formula	space group	case	experiment	theory	result
tetragonal ordered LaNiSn0.5Si0.5As	P4mm	+0.5% (001) biaxial strain	-	DFT (PBEsol)	atomic volume 21 Å^3/atom
VMn	Imma	-	-	DFT (PBEsol)	shear sound speed (polycrystalline) 3.943 km/s; elastic-constant Debye temperature TD 581.6 K
orthorhombic Ba2ScNbO6	Amm2	-3% (010) biaxial strain	-	hybrid DFT (HSE06)	calculated band gap 2.4 eV
CrTeBr	C2/m	-	-	hybrid DFT (HSE06)	calculated band gap 0.9 eV
tetragonal BaCu2O2	I41/amd	+1.5% (110) biaxial strain	unstrained BaCu2O2 (I41/amd): volume = 16.48 Å³/atom (diffraction)	DFT (PBEsol)	atomic volume 16 Å^3/atom
tetragonal CsRbRhCl4Br2	I-4m2	-	-	MS-PBEl	near-Fermi-level density of states (DOS, window half-width ≈ 0.2 eV) 0.661 states/eV per atom; spin polarization near the Fermi level -86.52 %; highest spin magnetic moment among all atomic sites 0.553 μ_B
orthorhombic ScBiO4	Cmmm	-0.5% (010) biaxial strain	-	GW (G₀W₀@HSE06)	strong-absorption onset (α = 10 μm⁻¹) 3.837 eV; reflectivity R(λ = 589 nm) 13.54 %; n(589 nm) 2.165; Im(ñ) at 589 nm 0.000; n(193 nm) 2.074; Im(ñ) at 193 nm 0.471
trigonal Cd5HgSSe5	P3m1	-	-	AM05	conduction-band effective mass 0.05 m0
cubic NaNbO3	-	under 2 GPa	NaNbO3 (Pm-3m) at ambient pressure: a = 3.94 Å (diffraction); NaNbO3 (lueshite, Pbcm) at ambient pressure: density = 4.575 g/cm³ (X-ray density)	hybrid DFT (HSE06)	lattice constant a 3.920 angstrom; crystal density 4.518 g cm⁻³; mean NN distance 2.122 angstrom; minimum first-shell distance around Na 2.772 angstrom; d_max from Na to its first coordination shell 2.772 angstrom; volume change -0.941 %
monoclinic Co6NiPd	Pm	Pm ordered phase, 67% dissimilar pairs	-	PBEsol+DMFT	largest paramagnetic-state d-shell local moment at long times 0.975 μ_B; instantaneous d-shell moment (maximum over sites) 1.682 μ_B; quasi-particle mass in units of the bare band mass 2.401
cubic Cs2RbAsF6	Fm-3m	-	-	DFT (PBEsol)	lattice constant a 9.388 angstrom; crystal density 4.336 g cm⁻³; mean NN distance 2.369 angstrom
tetragonal Mg5Hf3	I4/mmm	-	-	MACE-MPA-0 (machine-learned potential)	K0 64 GPa
cubic Nb6MnMg	Pm-3	-	-	DFT (r2SCAN)	calculated band gap 0.0 eV
monoclinic Ag2CdGeTe3S	Cm	Cm ordered phase, 50% dissimilar pairs	-	DFT (r2SCAN)	atomic volume 30 Å^3/atom
HfMnRhCo	F-43m	-	-	revTPSS	near-Fermi-level density of states (DOS, window half-width ≈ 0.2 eV) 0.404 states/eV per atom; mean carrier speed at the Fermi energy 3.655 10⁵ m/s; spin polarization near the Fermi level 55.23 %; highest spin magnetic moment among all atomic sites 3.572 μ_B
Fe2Pd3Ni3	Pm	+1.5% biaxial strain in the (001) plane, other dimensions held	-	EAM (force field)	strain energy per atom 6.007 meV atom⁻¹; average of the two in-plane principal stresses (tension taken as positive) 4.861 GPa